First-principles data

A sheet of BiSbTe3 in P21/m (1 layer) was studied in PBE+D3(BJ), where its electron affinity χ equals 4.21 eV.
Within GGA-PBE, ordered Hf<sub>0.5</sub>Ti<sub>0.5</sub>N (110) in P4/mmm, tetragonal (8.8 Å film) (remark: doubtful: it includes the strain energy of another functional's geometry) is found to have a surface formation energy of 1.43 J/m².
The (111) surface of Au in Fm-3m (14.4 Å film) was studied in WC, where its calculated band gap E<sub>g</sub> equals 0.00 eV. In experiments on bulk Au (Fm-3m), the band gap is 0 eV (a metal, no gap).
A neutral oxygen-site vacancy (site 1 of 3) in beta-InGaO<sub>3</sub> (30-atom cell) was studied in GGA-PBE, where its maximum host-atom displacement Δr<sub>max</sub> equals 0.226 angstrom.
Within SevenNet-l3i5 (machine-learned potential), a neutral Te-on-Pt antisite in SnPtTe4 in P2/m (24-atom cell, from the pure elements) (remark: doubtful: it includes the strain energy of another functional's geometry) is found to have a formation energy E<sub>f</sub> of 1.44 eV.
Within GGA-PBEsol, the (10-10) surface of CSi2 in P-3m1 (8.3 Å film) is found to have a DOS within ~0.2 eV of E<sub>F</sub> of 0.262 states/eV per atom.
Within GGA-PBEsol, Co<sub>2</sub>PdNi (11-20) in R-3m, rhombohedral (6.4 Å film) is found to have a total magnetic moment per atom of 1.13 μ_B/atom.
Within GGA-PBEsol, Sn substituting for Ga (site 4 of 4) in Ga4AlP5 in R3m (8.33% Sn) is found to have a calculated electronic gap between occupied and empty levels of 0.000 eV.